Simulation summary

Crystal; Space group; System; Functional; Remark; Result; experiment
WSi7Se8S7F; P1; (110) surface; r2SCAN+rVV10; may be polar; specific surface energy 0.48 J/m^2; -
Ni3GaSi5; P3m1; (0001) surface, slab: large; RPBE; -; "E_ads(H) from RPBE -0.04 eV; energy of adsorption of CO (GGA-RPBE) 0.07 eV; RPBE ΔΔE_ads (H − CO) -0.10 eV"; -
WMoTeSe3; P3m1; (11-20) surface; r2SCAN meta-GGA; -; specific surface energy 1.43 J/m^2; -
cubic silver orthomolybdate; Fd-3m; -; r2SCAN+rVV10; -; V/N 14.1 Å³ per atom; volume = 14.45 Å³/atom (298 K, diffraction)